Formula  Symmetry  System  Theory  Remark  Atomic volume [Å³/atom]  experiment
calcium oxide  -  +0.8% biaxial strain parallel to (111)  rigid-ion Morse (force field)  -  13.7  unstrained CaO (Fm-3m): volume = 13.92 Å³/atom (298 K, diffraction)
Hg3 Pb1 Se4  #215  -  PET-OMAD-S (machine-learned potential)  -  31.1  -
Cd3 Mg1 S2 Se2  #160  under 6 GPa  r2SCAN  -  24.1  -
SrMgPt2Al  I-4m2  -  r2SCAN+SOC  -  20.5  -
indium monosulfide  #139  -  vdW-DF3-opt2  -  22.3  InS (Pnnm): volume = 23.29 Å³/atom (diffraction)
Ag1 S1 Sc1 Se1  #166  -  HSE06  -  21.1  -
Be1 Cl4 Cu2  #121  -  GFN1-xTB (tight binding)  -  21.5  -
C2 Hf1 Nb3 P2  #156  -  PBEsol  -  13.6  -
2H-copper aluminum oxide  #194  -  PBEsol  -  9.9  volume = 9.99 Å³/atom (diffraction)
Ag2 Ca1 Cu2 Si4 Sr1  #21  -  BEEF-vdW  -  18.8  -
C1 Ta1 Zr3  #221  -  PBEsol  -  18.3  -
RuB2  Pmmn  +0.5% biaxial strain in the (100) plane  vdW-DF3-opt1  -  9.0  unstrained RuB2 (Pmmn): volume = 8.97 Å³/atom (diffraction)
Sc2AsTe  R3m  -  r2SCAN+SOC  -  23.0  -
As2 B2 Ga1 Sb1  #156  -  PET-MAD-S 1.6 (machine-learned potential)  -  18.1  -
As1 Pt5 Si1  #123  -  HSE06  -  15.4  -
SrLaRh2N2  P-4m2  -  r2SCAN  -  18.3  -
O1 Zr2  #58  -  N12  -  15.5  -
Ga2AlBP4  Amm2  -4.5% uniaxial strain along [010]  GFN1-xTB (tight binding)  -  19.2  -
Cu3In2Ge  P6/mmm  -  r2SCAN  -  17.5  -
Hf1 In6 Sc4 Ti1  #139  -  r2SCAN  -  21.6  -
ordered Sc₀.₅Ga₀.₅N  #1  -  PBEsol  -  12.8  -
Al1 Ge1 Mn2  #107  -  LDA  -  12.7  -
C1 Hf2 P1  #194  -  HISS+SOC  -  15.0  -
Sn2ZrTiS4Se4  C2/m  -  optB88-vdW  -  24.4  -
SnHgS2  P3m1  +1% uniaxial strain along [11-20]  PBEsol  doubtful: it relaxed to a cell whose proportions differ from the given one's by over 8%  26.5  -
InGa2AlAs4  I-4  -  vdW-DF-cx  -  24.9  -
Ca2 O6 Sn1 Ti1  #225  -  HSE06  -  12.1  -
Al4 N1 P3  #38  -  PET-MAD-S 1.6 (machine-learned potential)  -  17.6  -
L1₂-ordered Pt₃Ag  -  +1.6% biaxial strain parallel to (001)  PBEsol  -  15.4  unstrained Pt3Ag (Pm-3m): volume = 14.83 Å³/atom (diffraction)
Cu2 Ge2 S1 Te3  #160  -  HSE06  -  21.5  -
Mo7 Nb1  #229  -  PBEsol  -  15.6  -
NaAlP2S6  C2  -  PET-MAD-S 1.6+D3(BJ) (machine-learned potential)  -  20.6  -